Computed values

vdW-DF gives a (010)-oriented orthorhombic tantalum pentoxide surface (#59) (19.5 Å thick film) an ionization energy of 5.43 eV.
DFT (LDA) predicts that orthorhombic titanium monosilicide (#65) has a density of states within about 0.2 eV of the Fermi energy of 0.598 states/eV per atom and a ⟨v<sub>F</sub>⟩ of 4.251 10⁵ m/s.
DFT-PBEsol predicts that a (010)-oriented arsenopyrite iron arsenic sulfide surface (14.0 Å thick film) (remark: doubtful) has a surface formation energy of 1.49 J/m2.
DFT (LDA) gives a neutral vacancy on the Se sublattice in monoclinic ordered PbS<sub>0.6</sub>Se<sub>0.4</sub> (#12) (30-atom host supercell, chemical potentials taken from the elemental phases) (remark: doubtful: it includes the strain energy of another functional's geometry) a formation enthalpy of 2.55 eV.
DFT-PBE gives an Al atom occupying a Ga lattice site in A15 vanadium-gallium (sublattice concentration 1/8) (remark: doubtful) a density of states within about 0.4 eV of the Fermi energy of 1.461 states/eV per atom, a degree of spin polarisation around E<sub>F</sub> of -6.07 % and a total spin moment per cell of 5.723 μ_B.
optB88-vdW predicts that a nanosheet of monoclinic In<sub>3</sub>Se<sub>2</sub>S (#8) (2L) (remark: doubtful) has an electron affinity (EA) of 4.64 eV.
DFT (LDA) predicts that the (110) surface of anatase-type ZrO2 (I41/amd) (4.2 Å film) has a calculated minimum direct energy gap of 2.700 eV. Experiment gives bulk ZrO2 (monoclinic, P21/c) a smallest direct gap of 5.3 eV (electron energy loss spectroscopy).
DFT-PBE gives a (11-20)-oriented rhombohedral ordered InP<sub>0.5</sub>Sb<sub>0.5</sub> surface (#166) (6.0 Å thick film) a surface formation energy of 0.49 J/m2.